DFT results

Chevrel-phase Mo6NaSe8
functional: DFT-LDA
heat of formation: -0.64 eV per atom

titanium niobium carbide TiNb5C6 (C2/m, monoclinic), Sn as a dilute alloying solute
functional: r²SCAN
enthalpy of solution of Sn: 4.21 eV
dissolution energy of tin at saturation: 4.21 eV
ΔV_rel(Sn): 3.8 Å3

Ti-Mo-Co compound Ti4MoCo (P3m1, trigonal)
functional: r²SCAN
heat of formation: -0.10 eV per atom

erbium vanadium oxide ErVO4 (I41/a, tetragonal)
functional: HSE
remark: 4f levels left out
computed minimum vertical gap between the valence and conduction bands: 4.27 eV
computed energy gap including spin-orbit interaction: 4.27 eV

GaSbO4 (Cmmm)
functional: r²SCAN
computed minimum vertical gap between the valence and conduction bands: 1.93 eV

lanthanum molybdenum nitride La2MoN3 (C2/m, monoclinic)
functional: r²SCAN
volume: 15.9 A^3/atom

bismuth gallium oxide Bi2Ga4O9 (Pbam, orthorhombic)
functional: HSE
computed bandgap: 4.20 eV
observed: band gap = 2.75 eV (powder)

Al2GeTe (I-42d, tetragonal), (110) surface
functional: RPBE
E_ads of H2O (RPBE): -0.68 eV